DFT results

marcasite-type FeSe2 (Pnnm, orthorhombic)
functional: DFT (PBEsol)
average volume per atom: 15.9 A^3/atom
observed: volume = 16.61 Å³/atom (diffraction)

orthorhombic HfNbWAl9 (Fmm2, orthorhombic)
functional: DFT (PBEsol)
Debye temperature (elastic): 540.2 K

Ga3Al2N2Sb3 (R3m)
functional: SevenNet-l3i5 (machine-learned potential)
average volume per atom: 21.7 A^3/atom

orthorhombic AlB3AsSb3 (Pmm2, orthorhombic)
functional: PET-OMAD-S (machine-learned potential)
lowest q = 0 optical phonon frequency ν_opt (minus sign if imaginary): 87.93 cm⁻¹